Simulation summary

SrV2PdO8 in P-3; HSE06 hybrid DFT; volume: 13.8 Å³ per atom
B20 CoSi in P213, -2.4% uniaxial strain along [110]; DFT (PBEsol); volume: 10.4 Å³ per atom
A15 Ti$_3$Pt, biaxial ε$_∥$ = +2%, (111) plane; r2SCAN meta-GGA; volume: 16.1 Å³ per atom [experiment: unstrained Ti3Pt (Pm-3n): volume = 15.91 Å³/atom (diffraction)]
Cd$_2$SnPbGe$_2$P$_2$As$_2$ in P1, no. 1, biaxial ε$_∥$ = +1.6%, (100) plane; MACE-MPA-0 (machine-learned potential); volume: 25.2 Å³ per atom
indium oxide in P6$_3$/mmc, no. 194, at a pressure of 2 GPa; mBEEF; volume: 13.4 Å³ per atom [experiment: In2O3 (R-3c) at ambient pressure: volume = 12.61 Å³/atom (diffraction)]
InGa$_2$Sb$_3$ in I$\bar{4}$m2, no. 119, at a pressure of 1 GPa; revTPSS; volume: 30.2 Å³ per atom
beryllium sulfide in P4$_2$/mnm, no. 136; HSE06 hybrid DFT; volume: 15.0 Å³ per atom
gray tin (tin), +1.6% strain applied along the [001] axis; DFT (PBEsol); volume: 35.0 Å³ per atom [experiment: unstrained Sn (Fd-3m): volume = 34.19 Å³/atom (diffraction)]